compound	symmetry	system	experimental value	method	cell volume per atom [Å³ per atom]
FeNiF6	P21/c	-	-	r2SCAN+U	12
Co9S8	Fm-3m	no spin	Co9S8 (Fm-3m): volume 14.39 Å³/atom (diffraction)	r2SCAN+rVV10	13
AlCaSiF	P4/nmm	-	-	r²SCAN	18
K2O	P21/c	-	K2O (Fm-3m): volume 22.22 Å³/atom (diffraction)	r²SCAN	22
Rh6CrV	Fm-3m	-	-	r²SCAN	13
Na5AuC3O9	P-1	-	-	r²SCAN	13
Li3ZnInGe2	R3m	-	-	r2SCAN+rVV10	18
RbLaF4	Pnma	-	volume 16.84 Å³/atom (295 K, diffraction)	r²SCAN	17
SrLiSb	Pnma	-	volume 27.29 Å³/atom (diffraction)	PBE	28
La6Ca2O9	P-3m1	-	-	r²SCAN	19
Be3Ti4Si3	P21/m	-	-	r²SCAN	13
SrAg2O4	I41/a	-	-	r²SCAN	14
Co3H2	I4/mmm	-	-	PBE	8
MoAlSCl4	P4/n	-	-	r2SCAN+U+rVV10	22
CsRe2P2	I4/mmm	-	-	r²SCAN	23
ordered ThI0.5Cl3.5	C2	-	-	r2SCAN+rVV10	31
Li2ZnB2O5	P21	-	-	r²SCAN	8
AgCs2SbF6	P4/nmm	spin-restricted	-	r2SCAN+rVV10	20
GeSi2H	P-3m1	-	-	r2SCAN+rVV10	19
TlAsO2	C2/c	-	-	HSE06+D3	18
KAg3HfSe4	P-43m	-	-	HSE06	31
Al2GaV5	Pmm2	-	-	PBE	14
YTlTe2	P63/mmc	-	-	r2SCAN+rVV10	34
CoMgSr3O6	Cmcm	-	-	r2SCAN+U	14
Bi2ScNaK2	Ibam	-	-	r2SCAN+rVV10	36
Zn3As2	I-42d	-	Zn3As2 (Pn-3m): volume 19.61 Å³/atom (diffraction)	HSE06	21
CrK3Te3	P63/mcm	-	-	r²SCAN	39
Al2Mg5Po3Se5	Cm	-	-	r2SCAN+rVV10	30
PbBi2HgTe5	R3m	-	-	r2SCAN+rVV10	35
Si5Br12	R3	-	-	r2SCAN+D4	32
Li2CrCl4	C2/m	-	Li2CrCl4 (C2/c): volume 20.39 Å³/atom (diffraction)	r2SCAN+rVV10	19
TiOBr	Pmmn	-	volume 18.77 Å³/atom (diffraction)	r2SCAN+U+rVV10	19